When B19 VPt [Pmma] is calculated with DFT-HSE06, the volume per atom is 14 Å³ per atom. When VPt (P4/mmm) is measured, the volume is 14.08 Å³/atom (diffraction).
We ran DFT-HSE06 on Ta5Zn [P-62m] and found that its volume per atom is 18 Å³ per atom.
When InGa3PAs3 [Amm2] is calculated with PET-MAD-S 1.6 (machine-learned potential), the volume per atom is 24 Å³ per atom.
When orthorhombic LaCuIn2Si [Imm2] is calculated with MACE-MPA-0 (machine-learned potential) (remark: doubtful: it relaxed to a cell whose proportions differ from the given one's by over 8%), the volume per atom is 22 Å³ per atom.
We ran DFT-PBEsol on tetragonal InBN2 [P-4m2] and found that its volume per atom is 10 Å³ per atom.
When tetragonal Au2AgSn3In2 [P-4m2] is calculated with DFT-PBEsol, the volume per atom is 22 Å³ per atom.
We ran PET-MAD-S 1.6 (machine-learned potential) on cubic RhPSe [P2_13] and found that its volume per atom is 17 Å³ per atom.
We ran DFT-PBEsol on NbMoB2 [Amm2] and found that its volume per atom is 11 Å³ per atom.
When tetragonal ordered Sc0.5Al0.5N [I4_1/amd] (-0.75% equibiaxial strain in (001)) is calculated with PET-OMAD-S (machine-learned potential), the volume per atom is 10 Å³ per atom.
We ran SOGGA on C15 TaV2 [Fd-3m] and found that its volume per atom is 15 Å³ per atom. In the lab, TaV2 (Fd-3m) shows a volume of 15.29 Å³/atom (diffraction).
We ran GFN1-xTB (tight binding) on rhombohedral Ga5N4P [R3m] and found that its volume per atom is 15 Å³ per atom.
When triclinic PbB2ZrSO5 [P1] is calculated with SevenNet-l3i5 (machine-learned potential), the volume per atom is 14 Å³ per atom.
We ran DFT-HSE06 on orthorhombic manganese(II) oxide (MnO) [Cmc2_1] (remark: doubtful: it relaxed to a cell whose proportions differ from the given one's by over 8%) and found that its volume per atom is 13 Å³ per atom. Measurements on MnO (Fm-3m) find a volume of 10.97 Å³/atom (diffraction).
When monoclinic NbMoSi4 [C2/m] is calculated with MS1, the volume per atom is 14 Å³ per atom.
We ran HSE06+D3(BJ) on rhombohedral Al2NP [R3m] and found that its volume per atom is 14 Å³ per atom.
When rhombohedral CaMgSbI [R-3m] is calculated with DFT (LDA), the volume per atom is 31 Å³ per atom.
We ran DFT-r2SCAN on LiInTe2 [P-3m1] and found that its volume per atom is 27 Å³ per atom.
We ran PET-OMat-S (machine-learned potential) on cubic Nb3Se [Pm-3n] and found that its volume per atom is 17 Å³ per atom.
When tetragonal ordered Sn0.25Si0.25Ge0.5 [P-4m2] (pressure: 2 GPa) is calculated with GFN1-xTB (tight binding), the volume per atom is 25 Å³ per atom.
When tetragonal ordered Mg0.5Zn0.5Te [P-4m2] ((4,4) superlattice) is calculated with DFT-r2SCAN, the volume per atom is 31 Å³ per atom.
When orthorhombic CaRuZn [Imma] is calculated with PET-OMAD-S (machine-learned potential), the volume per atom is 18 Å³ per atom.
We ran DFT-PBEsol on orthorhombic Hf2W2CN2 [Imm2] and found that its volume per atom is 12 Å³ per atom.
We ran MACE-MPA-0 (machine-learned potential) on monoclinic ZnGePSb [Cm] and found that its volume per atom is 25 Å³ per atom.
When V4NiPd [P2/m] is calculated with HSE03, the volume per atom is 13 Å³ per atom.